Computed values

Formula; Space group; System; Method; Remark; Result; experiment
YScN₂; C2/m; R-3m ordering; GGA-PBEsol; -; mean atomic volume 12.7 A^3/atom; -
InAl₂N₃; P3m1; -; GGA-PBEsol; -; "cell parameter a 3.229 Å; c lattice constant 8.018 Å; crystallographic density Dx 4.835 g cm⁻³; mean nearest-neighbour distance 1.922 Å"; -
Ni₅CuSn₆; P-3m1; -; SevenNet-l3i5 (machine-learned potential); -; bulk modulus K 108 GPa; -
ordered Sn₀.₂Ge₀.₈S₀.₂Se₀.₈; C2/m; -; rev-vdW-DF2; -; ΔHf -0.35 eV/atom; -
ordered MoS₀.₇₅Se₀.₇₅Te₀.₅; P3m1; -; PBE+D3(BJ); -; mean atomic volume 19.7 A^3/atom; -
ordered TiSi₀.₅Sn₀.₅; Pmmm; lattice fixed to that of Ti₂SiGe; WC; -; DOS near EF (about ±0.2 eV) 0.599 states/eV per atom; -
ordered In₀.₂₅Ga₀.₇₅Se; P3m1; uniaxially strained by +1.5% along [11-20]; PBE+D3(BJ); -; "strain energy 1.238 meV atom⁻¹; uniaxial stress σ (positive in tension) 1.076 GPa"; -
L11 NiCu; -; uniaxially strained by -1.6% along [1-100]; WC; doubtful; DOS near EF (about ±0.2 eV) 0.803 states/eV per atom; -
Al3B4N6P; Imm2; +2% biaxial strain in the (100) plane; GGA-PBE; -; "maximum distance from B to its first-shell neighbors 1.723 Å; relative change in the (100) interplanar spacing -0.861 %"; -
Ti₃NbN₄; I4/mmm; biaxially strained by -0.5% in the (110) plane; GGA-PBE; -; "DOS near EF (about ±0.2 eV) 0.442 states/eV per atom; strain energy 1.101 meV atom⁻¹; mean in-plane stress (negative in compression) -2.889 GPa"; -
WMoS2Se2; Cm; +1.6% uniaxial strain along [010]; PET-MAD-S 1.6+D3(BJ) (machine-learned potential); -; "strain energy 2.825 meV atom⁻¹; uniaxial stress σ (positive in tension) 2.983 GPa"; -
Fe₂CoNi; I-4m2; -; GGA-PBEsol; -; "cell parameter a 3.468 Å; c lattice constant 7.196 Å; crystallographic density Dx 8.801 g cm⁻³; mean nearest-neighbour distance 2.452 Å"; -
YAl2GaN4; Cmmm; -; PET-MAD-S 1.6 (machine-learned potential); -; ΔHf -1.04 eV/atom; -
PbVO3; P4mm; -; GGA-PBEsol; -; lowest zone-centre optic mode frequency (negative when imaginary) 126.2 cm-1; -
Ga2Al2AsP3; Fmm2; +2% uniaxial strain along [010]; PBEsol+D3(BJ); -; harmonic average of the effective mass of holes over crystal directions 0.246 m0; -
Mg₄As₂Te; P-6m2; lattice fixed to that of Mg₄As₂Se; GGA-PBEsol; -; "mean nearest-neighbour distance 2.525 Å; mean distance d_avg of the 5 nearest atoms from the Te site 2.714 Å"; -
ReMoSSe3; P3m1; -; rev-vdW-DF2; -; mean atomic volume 19.4 A^3/atom; -
ordered WS₁.₅Se₀.₅; -; 2D form, in-plane strain: +1%, biaxial; GGA-PBE; doubtful; EA 4.18 eV; -
In2GaAlO6; R3; +1% uniaxial strain along [0001]; revPBE; -; computed VBM–CBM gap 2.29 eV; -
ZrMo2O8; C2/c; +3% biaxial strain in the (010) plane; vdW-DF-cx; -; mean atomic volume 13.3 A^3/atom; unstrained ZrMo2O8 (C2/c): volume 13.00 Å³/atom (diffraction)
ScInGaN3; P3m1; -; GGA-PBEsol; -; "elastic constant C13 101.1 GPa; elastic constant C33 397.4 GPa; elastic constant C44 94.34 GPa; Poisson's ratio (Voigt–Reuss–Hill average) 0.280; aggregate compressional wave velocity VP 7.109 km s⁻¹; polycrystalline shear wave velocity 3.928 km s⁻¹"; -
LaCuNCl; R3m; 3 GPa; PET-MAD-S 1.6 (machine-learned potential); -; mean atomic volume 21.9 A^3/atom; -
ordered Sc₀.₅In₀.₅N; P3m1; -; RPBE; -; mean atomic volume 15.6 A^3/atom; -
CdBeSSe; Pmm2; -; LDA; -; harmonic average of the effective mass of holes over crystal directions 0.326 m0; -
LuSi₂; P6/mmm; under biaxial strain of +1.5% in the (0001) plane, other dimensions fixed; MACE-MPA-0 (machine-learned potential); -; "strain energy 4.951 meV atom⁻¹; mean in-plane stress (negative in compression) 2.830 GPa"; -
ordered PtS₀.₅Se₀.₅; P-6m2; -; GGA-PBEsol; -; mean atomic volume 17.3 A^3/atom; -
hexagonal MoP; -; uniaxially strained by -0.8% along [0001]; GGA-PBEsol; -; average transverse strain 0.267 %; -
Mo; Im-3m; -; revPBE; -; "elastic constant C44 103.3 GPa; Poisson's ratio (Voigt–Reuss–Hill average) 0.300; aggregate compressional wave velocity VP 6.498 km s⁻¹; polycrystalline shear wave velocity 3.473 km s⁻¹; elastic-constant Debye temperature TD 458.2 K"; C44 110 GPa (bcc, single crystal, 298 K), Poisson's ratio 0.307, longitudinal speed of sound 6.44 km/s (polycrystal), transverse speed of sound 3.35 km/s (bcc), Debye temperature 379 K (calorimetric)
Mn₃Ir₂Pt₃; Ibam; -; GGA-PBE; -; ΔHf -0.23 eV/atom; -
LiCdCrF6; P-31c; -; PBE+U; -; "cell parameter a 5.193 Å; c lattice constant 9.723 Å"; a = 5.086, c = 9.495 Å (LiCaAlF6 type)
YFeO₃; Pm-3m; -; r²SCAN; -; "DOS near EF (about ±0.2 eV) 0.328 states/eV per atom; spin polarization near EF -43.91 %; maximum site-projected spin moment 3.136 μ_B"; -
ordered CGe₀.₅Si₀.₅; R3m; -; GGA-PBEsol; -; ΔHf 0.08 eV/atom; -